Calculated properties

rock-salt EuS by PBEsol, at 300 K with vibrations, on the crystal relaxed again in that -> mean atomic volume 23.8 Å³ per atom [experiment: volume 26.58 Å³/atom (diffraction)]
Ca2MgSi2O7 (P-421m) by DFT-PBE -> elastic stiffness coefficient c33 143 GPa, elastic stiffness coefficient c44 19.3 GPa, elastic stiffness coefficient c66 58.7 GPa [experiment: C33 151 GPa (295 K, piezoelectric resonance), C44 30 GPa (295 K, piezoelectric resonance), C66 54 GPa (295 K, piezoelectric resonance)]
Tl3CuNb2Se12 (#14) by BEEF-vdW -> mean atomic volume 29.7 Å³ per atom [experiment: volume 26.09 Å³/atom (175 K, diffraction)]
rock-salt NbC by r²SCAN+D3 -> ΔE_f -0.66 eV per atom [experiment: formation enthalpy -33.6 kcal/mol (NaCl type, 298 K)]
NiO (Fm-3m) by BEEF-vdW -> ΔE_f -0.68 eV per atom [experiment: formation enthalpy -57.5 kcal/mol (298 K)]
LaOBr (#129), geometry optimized with r2SCAN by DD-r²SCANH with spin-orbit coupling -> calculated bandgap 6.07 eV [experiment: band gap 5.35 eV (powder, diffuse reflectance)]
ZnSnSb2 (I-42d) by DFT-HSE06 -> mean atomic volume 31.7 Å³ per atom
V2CAs MAX phase by DFT-HSE06 -> mean atomic volume 11.5 Å³ per atom
Al by DFT (LDA) -> bulk modulus B 85 GPa [experiment: bulk modulus 75.5 GPa (99.996% purity)]
Er2CdS4 (Fd-3m) by r²SCAN0 (remark: 4f levels left out) -> calculated bandgap 3.07 eV [experiment: optical gap 1.8 eV (spinel, approximate, optical absorption)]
cubic RbBH4 (#216) by vdW-DF3-opt2 -> bulk modulus B 16 GPa [experiment: RbBH4 (Fm-3m): bulk modulus 14.5 GPa]
MnSn2 (I4/mcm) by DFT-r2SCAN -> cell length a 6.757 angstrom, c lattice constant 5.687 angstrom [experiment: a = 6.659, c = 5.447 Å (C16)]